{"compound": "AgAu", "space_group": "Pmmn", "system": "197Au Mössbauer spectrum", "method": "r²SCAN", "ΔEQ(Au) [mm/s]": 0.55, "electric field gradient (EFG) Vzz at gold nuclei [×10²¹ V/m²]": 4.86, "EFG asymmetry parameter η at the Au site": 0.65}
{"compound": "Na2NiO2", "space_group": "Cmc21", "method": "r²SCAN", "powder SHG coefficient [pm/V]": 1.99, "max. d_SHG (all polarizations parallel) [pm/V]": 3.44, "Miller's ratio [pm/V]": 0.075}
{"compound": "Ti5Rh6Au", "space_group": "Immm", "system": "Mössbauer signal from 197Au nuclei", "method": "r²SCAN", "ΔEQ(Au) [mm/s]": -0.50, "electric field gradient (EFG) Vzz at gold nuclei [×10²¹ V/m²]": -4.41, "EFG asymmetry parameter η at the Au site": 0.63}
{"compound": "Mn3InSb5", "space_group": "P6/mmm", "method": "r²SCAN + spin-orbit coupling", "mL(Mn) with spins along the c direction [μB]": 0.019, "mL(Mn) with spins along the a direction [μB]": 0.050}
{"compound": "Sr3Os2O10", "space_group": "C2/m", "method": "r²SCAN", "electric field gradient (EFG) Vzz at osmium nuclei [×10²¹ V/m²]": 18.1, "EFG asymmetry parameter η at the Os site": 0.68, "magnitude of e²qQ/h at the Os site [MHz]": 376, "highest nuclear quadrupole resonance frequency of osmium [MHz]": 202}
{"compound": "tavorite-type vanadium fluorophosphate", "method": "r²SCAN+U", "rms vibrational amplitude of O in the a direction at 298 K [Å]": 0.090, "rms displacement of O along the b axis at 298 K [Å]": 0.087, "square root of the c-axis mean-square displacement (MSD) of O at 298 K [Å]": 0.090, "rms vibrational amplitude of F in the a direction at 298 K [Å]": 0.105, "rms displacement of F along the b axis at 298 K [Å]": 0.101, "square root of the c-axis mean-square displacement (MSD) of F at 298 K [Å]": 0.104}
{"compound": "Ag2HgI4", "space_group": "I-4", "method": "GW (G₀W₀@r²SCAN)", "calculated electronic band gap [eV]": 2.8, "lab value": "Ag2HgI4 (I-4): band gap = 2.45 eV (nanostructure, diffuse reflectance)"}
{"compound": "C12H14MnN4O14", "space_group": "P-1", "method": "r²SCAN+U+rVV10 shifted to the HSE06 gap", "real part of the complex refractive index at 589 nm": 1.58}
{"compound": "Sr3TeS2", "space_group": "Immm", "system": "interstitial Te", "method": "HSE06", "(+2/+1) defect level above the top of the valence band [eV]": 0.10, "(+2/+1) defect level below the bottom of the conduction band [eV]": 2.55, "(+1/0) defect level above the top of the valence band [eV]": 0.29, "donor ionization energy (+1/0) [eV]": 2.35, "(0/-2) defect level above the top of the valence band [eV]": 2.22, "(0/-2) defect level below the bottom of the conduction band [eV]": 0.43}
{"compound": "tricalcium diphosphide (Ca3P2)", "space_group": "C2/m", "system": "hole transport", "method": "r²SCAN + spin-orbit coupling", "Seebeck coefficient (1e+21 cm⁻³ doping, 300 K) [uV/K]": 62}
{"compound": "Ba2LaBiO6", "space_group": "C2/m", "system": "Zr dopant on a La site (ZrLa), at the defect's most favorable μ limit", "method": "r²SCAN with HSE06 band edges", "formation energy (EF = Eg/2) [eV]": 0.10}
{"compound": "CaPdPt2O6", "space_group": "Cmmm", "method": "r²SCAN", "polaron effective mass m*p (electron) [m₀]": 3.2}
{"compound": "Ti5FeZn4", "space_group": "P4/mmm", "method": "r²SCAN + spin-orbit coupling", "magnetocrystalline anisotropy energy per unit volume [MJ/m³]": -0.084, "MAE [meV per magnetic atom]": -0.079}
{"compound": "beta-gallium monosulfide", "space_group": "P63/mmc", "system": "hole transport", "method": "r²SCAN + spin-orbit coupling", "Seebeck coefficient (1e+21 cm⁻³ doping, 600 K) [uV/K]": 59}
{"compound": "KTm2Cu3Se5", "space_group": "Cmcm", "system": "neutral Tm-site vacancy (VTm), in the thulium-rich limit", "method": "r²SCAN", "E_f (unrelaxed) [eV]": 6.69}
{"compound": "CaMg3(CO3)4", "space_group": "R32", "system": "at 300 K", "method": "r²SCAN", "median heat-carrier speed [km s⁻¹]": 3.3}